Computed values

AuGaSe$_2$ (I$\bar{4}$2m) / rVV10 / mean atomic volume 27.5 A^3/atom
Sr$_2$NbO$_4$ (I4/mmm), uniaxial strain ε = +2% along [110] / MACE-MPA-0 (machine-learned potential) / mean atomic volume 15.1 A^3/atom
Mo$_3$Al (Cmcm) / SevenNet-l3i5 (machine-learned potential) / mean atomic volume 15.6 A^3/atom
Ca$_2$MgSe$_3$ (P$\bar{3}$m1) / PBEsol / mean atomic volume 23.5 A^3/atom
LaY$_3$TeSe$_3$At$_4$ (Cm) / rVV10 (remark: doubtful: it relaxed to a cell whose proportions differ from the given one's by over 8%) / mean atomic volume 37.4 A^3/atom
ZrRh$_3$B (Pm$\bar{3}$m) / PBEsol / mean atomic volume 13.7 A^3/atom
CsAu2Cl2I (P21/m) / r2SCAN+SOC / mean atomic volume 31.8 A^3/atom
MgCdZn$_2$O$_4$ (I$\bar{4}$2m) / SevenNet-l3i5 (machine-learned potential) / mean atomic volume 13.4 A^3/atom
CaO (P6$_3$/mmc) / LDA / mean atomic volume 13.1 A^3/atom [lab value: CaO (Fm-3m): volume = 13.95 Å³/atom (298 K, diffraction)]
MgMnGe (P4/nmm) / rev-vdW-DF2 / mean atomic volume 16.1 A^3/atom [lab value: volume = 17.21 Å³/atom (diffraction)]
NbNi$_2$ (Cmcm) / PBEsol / mean atomic volume 12.8 A^3/atom
Ba$_2$YTaO$_6$ (C2/m) / WC / mean atomic volume 14.9 A^3/atom